Q: What does vdW-DF give for rhombohedral PtS8Sn3 in R-3m (+1.6% biaxial (0001) strain at constant perpendicular cell length)?
A: The energy relative to the unstrained cell is 3.344 meV/atom and the mean in-plane stress, positive in tension is 1.286 GPa.

Task: estimate the DFT-LDA result for hexagonal FeTe2 in P63/mmc.
Answer: formation energy 0.0 eV per atom
Experiment gives FeTe2 (Pnnm) a formation enthalpy of -17.2 kcal/mol (298 K).

Q: What does PET-OMAD-S (machine-learned potential) give for TiSiTaC3 in C222?
A: The formation energy is 0.0 eV per atom.

Q: What does GGA-PBEsol give for Sn2SSe in R-3m?
A: The volume is 25 Å³ per atom.

Q: What does DFT-LDA give for trigonal Cd3SeTe2 in P3m1 (P3m1 configuration, 33% heteroatomic pairs)?
A: The formation energy is -0.3 eV per atom.

Task: estimate the rigid-ion Morse (force field) result for CaAl2ZrO6 in P4/mmm.
Answer: shear modulus (Hill average) 107.5 GPa, Young's modulus (Hill average) 276.3 GPa, elastic constant C11 300.2 GPa, elastic constant C12 192.8 GPa, elastic constant C13 146.6 GPa and elastic constant C33 358.1 GPa

Task: estimate the PET-OMat-S (machine-learned potential) result for trigonal FeNi5 in P-3m1.
Answer: shear modulus (Hill average) 88.88 GPa, Young's modulus (Hill average) 228.1 GPa, elastic constant C11 315.9 GPa, elastic constant C12 122.7 GPa, elastic constant C13 86.40 GPa and elastic constant C33 353.4 GPa

Task: estimate the r2SCAN+rVV10 result for trigonal PdSe2 in P-3m1 (in the unit cell of PdTe2).
Answer: calculated band gap 0.0 eV
Experiment gives unstrained PdSe2 (distorted pyrite-type orthorhombic, Pbca) a band gap of 0.4 eV.

Task: estimate the DFT-LDA result for monoclinic ordered PbS0.5Te0.25Se0.25 in Pm.
Answer: formation energy -0.5 eV per atom

Q: What does r²SCAN give for bcc Ca?
A: The density of states within about 0.2 eV of the Fermi level is 1.416 states/eV per atom.

Q: What does GGA-PBE give for orthorhombic ordered CdS0.75Se0.25 in Pmm2 (+1.6% biaxial (001) strain at constant perpendicular cell length)?
A: The mean distance to the nearest neighbour is 2.608 Å, the shortest distance from Cd to its first shell of neighbours is 2.590 Å and the longest distance from Cd to its first shell of neighbours is 2.697 Å.

Task: estimate the PBE+D3(BJ) result for trigonal Se4SnTi in P3m1 (in the unit cell of TiSnS4).
Answer: density of states within about 0.2 eV of the Fermi level 0.257 states/eV per atom

Q: What does GGA-PBE give for tetragonal IrLaSi3 in I4mm?
A: The volume is 18 Å³ per atom.
Measurements on it find a volume of 17.99 Å³/atom (diffraction).

Task: estimate the GGA-PBE result for monoclinic ordered NiGe0.25Si0.75 in Pm.
Answer: density 6.440 g/cm³, mean distance to the nearest neighbour 2.305 Å, lattice constant a 5.257 Å, lattice constant b 3.369 Å, lattice constant c 5.702 Å and β of the conventional cell 90.05 °

Q: What does Stillinger-Weber (force field) give for wurtzite ZnS in P63mc (+1% biaxial strain in the (0001) plane) (remark: without LO-TO splitting)?
A: The highest zone-center phonon frequency is 470 cm⁻¹.
As measured, unstrained ZnS (F-43m) has a highest zone-centre phonon of 277 cm⁻¹ (Raman scattering at room temperature).

Q: What does PET-OMAD-S (machine-learned potential) give for cubic OSSn in P213?
A: The shear modulus (Hill average) is 26.91 GPa, the Young's modulus (Hill average) is 74.42 GPa, the elastic constant C11 is 146.1 GPa, the elastic constant C12 is 85.48 GPa, the elastic constant C44 is 24.85 GPa and the Poisson's ratio (Hill average) is 0.383.